compound; symmetry; system; method; remark; result; experimental value
ZrGeO4; P4/nbm; -; MACE-MPA-0 (machine-learned potential); -; bulk modulus 219 GPa; ZrGeO4 (I41/a): bulk modulus = 238 GPa
orthorhombic CoFe3Ni2; Pmmm; -; r2SCAN meta-GGA; -; net magnetic moment 1.93 μB per atom; -
rhombohedral AlB5N6; R3; at a pressure of 2 GPa; HSE06@PBE; -; calculated smallest direct gap 7.041 eV; -
GeTiO3; Pm-3m; -; DFT (PBEsol); doubtful; hole mass (harmonic mean over directions) 1.415 m_e; -
Sc3GaO6; R3; -; r2SCAN meta-GGA; -; calculated band gap 4.93 eV; -
AuCu3-type In3Y; Pm-3m; -; PET-OMat-S (machine-learned potential); -; formation energy -0.44 eV per atom; -
trigonal As2O6Sr; P-31m; at a pressure of 8 GPa; DFT (PBE); without LO-TO splitting; highest zone-center phonon frequency 745 cm⁻¹; -
Ga7As6Sb; R3m; on the lattice of In7As6Sb; DFT (PBEsol); -; "mean distance to the nearest neighbour 2.633 Å; mean distance from the Ga site to its 4 nearest neighbours 2.664 Å"; -
orthorhombic K2O6TaV; Amm2; ε_biax = -2.25% in the (001) plane, all other strains zero; HSE06 hybrid DFT; -; calculated band gap 3.37 eV; -
tetragonal Ba4Hf3O10S2Zr; P4mm; -; DFT (PBE); -; calculated band gap 2.31 eV; -
TaNbCo6; P-6m2; +2.4% uniaxial strain along [0001], other dimensions held; DFT (PBEsol); -; calculated band gap 0.00 eV; -
trigonal tellurium; P3121; -; SevenNet-0 (machine-learned potential); doubtful: it relaxed to a cell whose proportions differ from the given one's by over 8%; bulk modulus 3 GPa; bulk modulus = 23 GPa (298 K)
orthorhombic GeMoSi3Ti; Amm2; -; r2SCAN meta-GGA; -; volume 14.1 Å³ per atom; -
normal spinel magnesium gallate; -; -; DFT (PBEsol); -; calculated smallest direct gap 3.263 eV; -
orthorhombic Al2O5Sn; Cmcm; +1.6% biaxial strain parallel to (001); DFT (PBEsol); -; "longest distance from Sn to its first shell of neighbours 2.177 Å; strain normal to the (001) plane -1.441 %"; -
Nb3Hf2C2N3; Imm2; -; DFT (PBE); -; density of states within about 0.2 eV of the Fermi level 0.416 states/eV per atom; -
SeTeW; -; 2D slab, isotropic in-plane strain of +1%; r2SCAN+D3(BJ); without LO-TO splitting; highest zone-center phonon frequency 281 cm⁻¹; -
KAlSn2O6; P4/mmm; -; DFT (PBEsol); -; volume 12.7 Å³ per atom; -
hexagonal B2NP; P-6m2; -; PBE+D3(BJ); -; hole mass (harmonic mean over directions) 0.104 m_e; -
HfZr2MoN4; C2/m; -; PET-OMat-S (machine-learned potential); -; "shear modulus (Hill average) 116.0 GPa; Young's modulus (Hill average) 302.1 GPa; Poisson's ratio (Hill average) 0.302; longitudinal speed of sound in a polycrystal 6.655 km/s; transverse speed of sound in a polycrystal 3.546 km/s; elastic Debye temperature 522.0 K"; -
tetragonal tantalum phosphide; I41md; -; PET-MAD-S 1.6+D3(BJ) (machine-learned potential); -; "shear modulus (Hill average) 104.0 GPa; Young's modulus (Hill average) 261.7 GPa; elastic constant C11 315.0 GPa; elastic constant C12 134.6 GPa; elastic constant C13 120.0 GPa; elastic constant C33 257.9 GPa"; -
tetragonal Ba2Bi4MnRu; I-4m2; +1% biaxial strain parallel to (001); DFT (PBE); doubtful; "density of states within about 0.2 eV of the Fermi level 1.109 states/eV per atom; energy relative to the unstrained cell 1.034 meV/atom; mean in-plane stress, positive in tension 0.601 GPa"; -
monoclinic ordered ZnS0.25Se0.75; Pm; -; DFT (PBEsol); doubtful: it relaxed to a cell whose proportions differ from the given one's by over 8%; volume 21.5 Å³ per atom; -
tetragonal LuTe2; P4/nmm; -; r2SCAN meta-GGA; -; volume 28.2 Å³ per atom; -
HfTaSe2Te2; -; sheet, +4% uniaxial strain along a shortest lattice vector, other dimensions held; DFT (PBEsol); -; "mean distance to the nearest neighbour 2.677 Å; height between the outermost atoms 3.380 Å; shortest distance from Se to its first shell of neighbours 2.599 Å; longest distance from Se to its first shell of neighbours 2.646 Å"; -
tetragonal ordered ZnS0.5Te0.5; P-4m2; -; LDA+U; -; lowest optical phonon at the zone centre (negative if imaginary) 76.06 cm⁻¹; -
cubic aluminum antimonide; F-43m; -0.8% [110] uniaxial strain; DFT (PBE); without LO-TO splitting; highest zone-center phonon frequency 307 cm⁻¹; unstrained AlSb (F-43m): highest zone-centre phonon = 319 cm⁻¹ (infrared reststrahlen reflectivity)
hexagonal LiNi2Tl; P63/mmc; -; DFT (PBEsol); -; volume 14.1 Å³ per atom; -
orthorhombic O5STi; Pnma; +2% [010] uniaxial strain; rSCAN; -; calculated smallest direct gap 2.570 eV; -
cubic CaO6PbSnZr; F-43m; -; DFT (PBEsol); -; volume 13.6 Å³ per atom; -
CdZnAsBr; R3m; -; PBEsol+D3(BJ); -; volume 26.9 Å³ per atom; -
WMoS4; -; sheet, +1.5% uniaxial strain in its plane, at right angles to a shortest lattice vector; DFT (PBEsol); -; electron affinity 4.09 eV; -